Simulation summary

RuMoZr in I4mm, #107 by WC → computed band-gap energy 0.00 eV
Be₅STe₄ in Imm2, #44 by SCAN → computed band-gap energy 1.90 eV
KRbSb₂F₈ in C2, #5 by hybrid DFT (HSE06) → computed band-gap energy 5.72 eV
AlGaNSb in P-4m2, #115 by hybrid DFT (HSE06) → computed band-gap energy 0.00 eV
ZnTi₂N in C2/m, #12 by AM05 → computed band-gap energy 0.00 eV
Mg3ZnS3Se in P3m1 by mBJ → computed band-gap energy 3.71 eV
Ag2HgSiSe2Te2 in Fmm2 by DFT (LDA) → computed band-gap energy 0.00 eV
Zn₃Pd₂Sc in P4mm, #99 by HSE03 → computed band-gap energy 0.00 eV
Mn3Co4Ge in I4/mmm, +0.8% biaxial strain in the (100) plane by hybrid DFT (HSE06) → computed band-gap energy 0.00 eV
CdZnSnO4 in Imma by revM11 → computed band-gap energy 7.73 eV
V₃B₄ in Immm, #71 by HSE03 → computed band-gap energy 0.00 eV
zircon scandium orthovanadate by PBEsol0 → computed band-gap energy 4.83 eV; vs observed: optical gap 3.49 eV (77 K, lowest band of the luminescence excitation spectrum)
NaSrSb in F-43m, on the lattice of NaSrAs by DD-PBE0 → computed band-gap energy 2.38 eV
Cd₃LiRbO₄ in Cm, #8, +1% strain along [010], no Poisson relaxation by DFT-PBEsol → computed band-gap energy 0.78 eV
LuHOSe in P21/m by HISS → computed band-gap energy 3.52 eV
CuAgBa₂ in R3m, #160, (11-20) biaxial strain, ε∥ = -3%, ε⊥ = 0 by HISS → computed band-gap energy 0.00 eV
CsAlSeS in Ama2, -0.5% uniaxial strain along [001] by r2SCAN50 → computed band-gap energy 6.36 eV
BaSbAs in Amm2, at 1.5 GPa by HSEsol → computed band-gap energy 0.00 eV
ZnMg₃SeTe₃ in Cm, #8, -1.5% equibiaxial strain in (100) by TASK → computed band-gap energy 3.34 eV
In₂CuLiTe₃Se in Cm, #8 by evGW@r2SCAN → computed band-gap energy 1.00 eV
Pb₃Sn₃S₂Se₄ in C2, #5, -0.5% equibiaxial strain in (010) by DFT (r2SCAN) (remark: doubtful: the gap is so narrow that the bands may be crossed or inverted) → computed band-gap energy 0.08 eV
InCuHf₂ in P4/mmm, #123 by DFT (LDA) → computed band-gap energy 0.00 eV
Mg3ZnO4 in Pm-3m, -4.5% uniaxial strain along [111], other dimensions held by LDA (VWN) → computed band-gap energy 2.54 eV
Al₂In₄AsPSb₄ in C2, #5, pressure: 1 GPa by DFT-PBEsol (remark: doubtful: the gap is so narrow that the bands may be crossed or inverted) → computed band-gap energy 0.13 eV